First-principles data

Calculations on monoclinic Cd$_{2}$BeZnS$_{2}$Se$_{2}$ (Pm) with MACE-MPA-0 (machine-learned potential) yield a volume of 23.2 Å³ per atom.

Calculations on cubic AlAs (under biaxial strain of +2% in the (111) plane, other dimensions fixed) with r2SCAN+D4 yield a computed band gap of 1.75 eV. In the lab, unstrained AlAs (zinc blende, F-43m) shows a band gap of 2.1 eV (photoresponse of surface barrier contact).

With HISS, we obtain for SrThF6 (Fm-3m) a lowest optical phonon at the zone centre (negative if imaginary) of 35.50 cm⁻¹.

Calculations on Mg5CdSe6 (P31m) with SCAN+rVV10 yield a computed band gap of 2.81 eV.